SrCuGe [P63/mmc] by PET-MAD-S 1.6 (machine-learned potential) => cell volume per atom 23.3 Å3/atom
Pt3PdSi2 [C222] by PBEsol => cell volume per atom 15.2 Å3/atom
KZrSbO5 [C2/c] by PBEsol => me* 0.49 mₑ
LaSeF [Cmcm] by r2SCAN => cell volume per atom 26.7 Å3/atom
Nb2Ni3 [Immm] by PBEsol => enthalpy of formation -0.21 eV/atom
LaYZn2In2 [P-3m1] by LDA => DOS within ~0.2 eV of EF 0.624 states/eV per atom
NbCrCo [Imma], at 3 GPa by r2SCAN => maximum first-shell Cr–neighbour separation r_max 2.394 angstrom, relative volume change -1.177 %
LuNbO4 [C2/m] by r2SCAN => frequency of the lowest Γ-point optical mode (negative values denote imaginary frequencies) 36.59 1/cm
NbCoGa2 [P4/mmm], -2% uniaxial strain along [100] by PBEsol => frequency of the lowest Γ-point optical mode (negative values denote imaginary frequencies) 122.3 1/cm
CoAlSi [P21/m] by PBEsol => bulk elastic modulus 153 GPa
CaMg5Sb4 [P-3m1] by PET-OMAD-S (machine-learned potential) => enthalpy of formation -0.56 eV/atom
CuAl3 [C2/m] by PET-MAD-S 1.6 (machine-learned potential) => cell volume per atom 14.6 Å3/atom
GePb5C2 [Pmm2] by HSE06 (remark: without LO-TO splitting) => highest Γ-point phonon frequency 554 1/cm
CaPdP2O6 [R3] by MACE-MPA-0 (machine-learned potential) (remark: doubtful: the cell is unstable against strain in DFT) => bulk elastic modulus 21 GPa
NiC2N2SeS [Cm], -1.5% uniaxial strain along [010] by TASK => maximum atom-resolved spin moment 1.461 Bohr magnetons
WNi3 [I4/mmm] by HSE06 => DOS within ~0.2 eV of EF 0.500 states/eV per atom, average Fermi velocity 4.238 10⁵ m/s
TaSi2 [Fddd] by SCAN+rVV10 => calculated bandgap energy 0.00 eV [experiment: TaSi2 (P6422): band gap 0 eV (a metal, no gap)]
Cs5RbAu2Br4 [C2] by WC (remark: doubtful: it includes the strain energy of another functional's geometry) => enthalpy of formation -1.29 eV/atom
SrRu2P2 [I4/mmm] by SevenNet-0 (machine-learned potential) => enthalpy of formation -0.94 eV/atom
Ga3AlAs3Sb [R3m] by GAM => cell volume per atom 26.3 Å3/atom
V5S4 [I4/m] by PET-OMat-S (machine-learned potential) => enthalpy of formation -0.91 eV/atom
Mg3NiO4 [Pm-3m], +1.5% uniaxial strain along [110] by HSE06 => cell volume per atom 9.3 Å3/atom
PtAu2Al [I4/mcm] by HISS => DOS within ~0.4 eV of EF 0.297 states/eV per atom
triclinic Mg2V2O7, -3% biaxial strain in the (010) plane, other dimensions held by DD-r²SCANH => calculated Eg^dir 5.388 eV
V2AgPd5 [I4/mmm], on the lattice of V2NiPd5 by vdW-DF2 => DOS within ~0.2 eV of EF 1.130 states/eV per atom, spin polarisation near the Fermi level 87.51 %, maximum atom-resolved spin moment 1.728 Bohr magnetons
MgZn2S3 [I-4m2], +0.75% shear strain between [001] and [110] by PBEsol on HSE06 bands with spin–orbit coupling => mean mobility of electrons over crystal directions at room temperature 339.6 cm²/(V s), direction-averaged hole drift mobility at room temperature 26.07 cm²/(V s)
HfNbTa2Ge2 [Cmcm] by r2SCAN (remark: without LO-TO splitting) => highest Γ-point phonon frequency 268 1/cm
rock-salt InTe, -3% uniaxial strain along [111] by HSE06 => frequency of the lowest Γ-point optical mode (negative values denote imaginary frequencies) 78.79 1/cm
Al2Se5 [I4/m], -2% uniaxial strain along [100] by AM05 => calculated Eg^dir 1.840 eV
CaAgGa2Si [Imm2] by LDA => calculated bandgap energy 0.00 eV
ScRhFeCd [F-43m] by LDA => single-crystal elastic constant C12 136.2 GPa, single-crystal elastic constant C44 78.04 GPa, maximum atom-resolved spin moment 1.838 Bohr magnetons, Poisson's ratio (Hill) 0.351
Hg2SnGeP4 [I-4] by r2SCAN => density 6.223 g/cc, average distance from each atom to its closest neighbor 2.421 angstrom, a-axis lattice constant 5.819 angstrom, unit-cell parameter c 11.29 angstrom, avg. NN distance at the Hg site (4 neighbors) 2.561 angstrom